Calculated properties

Calculations on B2 MgAu (ε_biax = +3% in the (111) plane, all other strains zero) with EAM (force field) yield an energy relative to the unstrained cell of 22.99 meV/atom and a mean in-plane stress, positive in tension of 5.891 GPa. Calculations on CaMgZn4As4 (space group P2/m) (-3.6% biaxial strain in the (001) plane, other dimensions held) with DFT (PBEsol) yield a lowest optical phonon at the zone centre (negative if imaginary) of 66.61 cm⁻¹. Calculations on TlPO3 (space group P-421c) (-1% uniaxial strain along [001]) with SevenNet-l3i5 (machine-learned potential) yield a volume of 17.4 Å³/atom. Calculations on cubic FeIr3 (space group No. 221) with revPBE (remark: not the ground state) yield a volume of 14.2 Å³/atom. With DFT (PBEsol), we obtain for Cd2ZnS2Se (space group I-4m2) (+0.5% biaxial strain in the (001) plane) a lattice constant a of 4.071 Å, a lattice constant c of 17.32 Å, a density of 5.013 g/cm³, a mean distance to the nearest neighbour of 2.459 Å, a shortest distance from Zn to its first shell of neighbours of 2.365 Å and a longest distance from Zn to its first shell of neighbours of 2.365 Å. Calculations on tetragonal Ba4PbTi5O15 (space group No. 123) (-0.5% [110] uniaxial strain) with DFT (PBE) yield an energy relative to the unstrained cell of 0.321 meV/atom and a uniaxial stress, positive in tension of -1.330 GPa. Calculations on NaCl-type MnTe with DFT (PBE) (remark: not the ground state) yield a density of states within about 0.2 eV of the Fermi level of 0.654 states/eV per atom, a mean Fermi velocity of 5.247 10⁵ m/s, a spin polarisation near the Fermi level of -22.66 %, a largest spin moment on one atom of 4.023 μB and a resistivity times mean free path, ρλ (mean over directions) of 13.06 10⁻¹⁶ Ω m². Experimentally, MnTe (NiAs type, P63/mmc) has an ordered moment of 5 μB (for Mn). Calculations on hexagonal LuZn3PAs2 (space group No. 187) with r²SCAN+D4 yield a calculated band gap of 1.21 eV. With PET-MAD-S 1.6 (machine-learned potential), we obtain for monoclinic GeSi3O8 (space group No. 12) (-1% [001] uniaxial strain) a volume of 8.1 Å³/atom. Calculations on orthorhombic TaReMoP3 (space group No. 38) with DFT (PBEsol) yield a formation energy of -0.66 eV/atom. Calculations on hexagonal Mn5Ga3 (space group No. 193) with AM05 yield a density of states within about 0.4 eV of the Fermi level of 0.854 states/eV per atom, a spin polarisation near the Fermi level of -8.80 % and a largest spin moment on one atom of 3.120 μB. With r2SCAN meta-GGA, we obtain for V3Pb (space group P63/mmc) (-0.5% biaxial strain in the (0001) plane) a density of states within about 0.2 eV of the Fermi level of 1.176 states/eV per atom, an energy relative to the unstrained cell of 0.718 meV/atom and a mean in-plane stress, positive in tension of -1.179 GPa. With DFT (PBEsol), we obtain for MgNiCr4O8 (space group F-43m) (+1.2% biaxial strain in the (111) plane) (remark: doubtful: a reported test of magnetic order or of stability may not show what is said of it) a largest spin moment on one atom of 2.295 μB. Calculations on rhombohedral NaLiNb2O6 (space group No. 146) (+3% [0001] uniaxial strain) with WC yield a calculated band gap of 3.28 eV. With Stillinger-Weber (force field), we obtain for 10H-ZnS (space group No. 186) (+1% isotropic strain within the (0001) plane) a volume of 19.9 Å³/atom. When unstrained ZnS (10-layer polytype, P63mc) is measured, the volume is 19.76 Å³/atom (diffraction). Calculations on rhombohedral Ga2Al3P4As (space group No. 160) with GFN1-xTB (tight binding) yield a bulk modulus of 68 GPa. Calculations on In3Ga5P8 (space group P3m1) with PET-MAD-S 1.6 (machine-learned potential) yield a bulk modulus of 73 GPa. With DFT (PBE), we obtain for a 2D sheet of CuTe a lattice constant a of 3.247 Å, a lattice constant b of 4.053 Å, a mean distance to the nearest neighbour of 2.611 Å and a height between the outermost atoms of 3.841 Å. Calculations on triclinic HfTiSi2N4O2 (space group No. 1) with SevenNet-l3i5+D3(BJ) (machine-learned potential) yield a shear modulus (Hill average) of 58.67 GPa and a Young's modulus (Hill average) of 147.5 GPa. With DFT (PBE), we obtain for ScAlGaN3 (space group C2/c) a bulk modulus of 209 GPa. Calculations on 2H-AlP with DFT-LDA yield a volume of 20.1 Å³/atom. With SevenNet-l3i5 (machine-learned potential), we obtain for hexagonal Ni6GaSn (space group No. 187) an elastic constant C44 of 46.37 GPa, a Poisson's ratio (Hill average) of 0.360, a longitudinal speed of sound in a polycrystal of 5.153 km/s, a transverse speed of sound in a polycrystal of 2.411 km/s and an elastic Debye temperature of 351.0 K. With PBE0, we obtain for GaB3N2P2 (space group Imm2) a calculated smallest direct gap of 3.319 eV. Calculations on rhombohedral AlIn3O6 (space group No. 146) with DFT (PBE) yield a formation energy of -1.88 eV/atom. With SevenNet-l3i5 (machine-learned potential), we obtain for tetragonal ThPd2Si2 (space group No. 139) (+1.6% isotropic strain within the (001) plane) a volume of 18.3 Å³/atom. With DFT (PBEsol), we obtain for tetragonal Pt5Co4Pd (space group No. 83) a density of states within about 0.2 eV of the Fermi level of 1.426 states/eV per atom, a spin polarisation near the Fermi level of -57.94 % and a largest spin moment on one atom of 1.880 μB. Calculations on CuCd (space group Pm-3m) with r2SCAN meta-GGA yield a density of states within about 0.2 eV of the Fermi level of 0.249 states/eV per atom and a mean Fermi velocity of 14.54 10⁵ m/s. With HSE06 hybrid DFT, we obtain for a sheet of HfTiSiGeTe8 a calculated smallest direct gap of 1.162 eV. With PBE+D3(BJ), we obtain for a sheet of SiGeS2Se2 a calculated band gap of 0.00 eV. With r²SCAN+D3(BJ), we obtain for monoclinic Re4Se5S3 (space group No. 8) a density of states within about 0.4 eV of the Fermi level of 0.448 states/eV per atom. With DFT-LDA, we obtain for monoclinic Cr5Te8 (space group No. 12) (-1% isotropic strain within the (001) plane) a longest distance from Cr to its first shell of neighbours of 2.721 Å and a strain normal to the (001) plane of 0.746 %. Calculations on trigonal Si3Ge2Sn (space group No. 156) (+0.75% [1-100] uniaxial strain) with PET-MAD-S 1.6 (machine-learned potential) yield an energy relative to the unstrained cell of 0.367 meV/atom and a uniaxial stress, positive in tension of 0.731 GPa.